At the DFT-PBEsol level, Se replacing P in NbP (niobium phosphide) in I4_1md, No. 109 (sublattice concentration 1/18) shows an a of 3.318 Å, a cell length c of 11.37 Å, a doped-site bond distance d_avg, averaged over the 6 nearest neighbours of 2.570 Å and a volumetric strain based on volume per atom of 0.638 %.
According to DFT (r2SCAN), As replacing Ge (site 1 of 3) in ordered Ge0.75Si0.25 in P-6m2, No. 187 (sublattice concentration 1/24) has an a of 3.961 Å, a cell length c of 13.02 Å, a doped-site bond distance d_avg, averaged over the 4 nearest neighbours of 2.478 Å and a volumetric strain based on volume per atom of 0.362 %.
According to DFT-PBE, Mg replacing In (site 2 of 2) in In2GaP3 in P3m1, No. 156 (sublattice concentration 1/8) has an a of 4.081 Å, a cell length c of 10.12 Å, a doped-site bond distance d_avg, averaged over the 4 nearest neighbours of 2.512 Å and a volumetric strain based on volume per atom of -0.755 %.
At the rVV10 level, Pt3S4Se2 in P-3m1, No. 164 shows an a of 3.686 Å and a cell length c of 15.35 Å.
At the DFT-PBEsol level, Si replacing C (next to 2 Ta and 4 W) in TaWCN in Pmm2, No. 25 (dopant: Si, 25%) shows an a of 2.902 Å, a lattice constant b of 2.959 Å, a cell length c of 10.38 Å, a doped-site bond distance d_avg, averaged over the 6 nearest neighbours of 2.346 Å and a volumetric strain based on volume per atom of 6.144 %.
At the DFT-PBEsol level, ordered Al0.75Ga0.25N in Pm-3m, No. 221 shows an a of 4.095 Å.
At the r2SCAN+D3(BJ) level, WMo2ReSe8 in Imm2 shows an a of 3.282 Å, a lattice constant b of 26.07 Å and a cell length c of 5.725 Å.
At the DFT (r2SCAN) level, In replacing Sn in Ba2TiSnO6 in Fm-3m, No. 225 (sublattice concentration 1/4) shows an a of 8.164 Å, a doped-site bond distance d_avg, averaged over the 6 nearest neighbours of 2.158 Å and a volumetric strain based on volume per atom of 1.184 %.
At the DFT-PBE level, As replacing P in MoP (molybdenum phosphide) in P3m1, No. 156 (sublattice concentration 1/18) shows an a of 3.249 Å, a cell length c of 3.203 Å, a doped-site bond distance d_avg, averaged over the 6 nearest neighbours of 2.517 Å and a volumetric strain based on volume per atom of 0.701 %.
At the DFT-PBEsol level, Br replacing S (next to 3 Mg and 3 Sn) in Mg2SnS3 in P-3m1, No. 164 (sublattice concentration 1/27) shows an a of 3.770 Å, a cell length c of 9.673 Å, a doped-site bond distance d_avg, averaged over the 6 nearest neighbours of 2.924 Å and a volumetric strain based on volume per atom of 0.947 %.
According to rev-vdW-DF2, P replacing S (site 1 of 6) in Tl4InNbS6 in Cm, No. 8 (dopant: P, 16.7%) has an a of 21.39 Å, a lattice constant b of 3.981 Å, a cell length c of 7.350 Å, a d_avg (doped site to nearest atom) of 2.406 Å and a volumetric strain based on volume per atom of -0.889 %.
According to DFT-PBE, Cd substituting for Ga (next to 3 In and 6 La) in In3La3TlGa2 in P3 (1 in 6) has an a of 7.890 Å, a cell length c of 4.624 Å, a doped-site bond distance d_avg, averaged over the 9 nearest neighbours of 3.244 Å and a volumetric strain based on volume per atom of 1.003 %.
When BiSeI (Pnma) is measured, a = 8.707, b = 4.22, c = 10.584 Å (on the paper's own axes) and the density is 7.16 g/cm³ (298 K, X-ray). According to DFT-PBE, BiSeI (bismuth selenoiodide) in Pnma, No. 62 has an a of 8.806 Å, a lattice constant b of 4.252 Å, a cell length c of 12.07 Å, a D_calc of 6.098 g/cc, an average nearest-neighbor distance of 2.913 Å and a min. internuclear distance of 2.745 Å.
According to DFT (r2SCAN), InGa2AsSb2 in I-4m2, No. 119 has an a of 4.314 Å and a cell length c of 18.49 Å.
According to PBE+D3(BJ), NbWSe2Te2 in P-6m2, No. 187 has an a of 3.457 Å and a cell length c of 12.95 Å.
According to DFT-PBEsol, Ti replacing Hf in HfAl3 (hafnium trialuminide) in C2/m, No. 12 (sublattice concentration 1/8) has an a of 5.591 Å, a lattice constant b of 5.592 Å, a cell length c of 8.955 Å, a doped-site bond distance d_avg, averaged over the 12 nearest neighbours of 2.839 Å and a volumetric strain based on volume per atom of -0.936 %.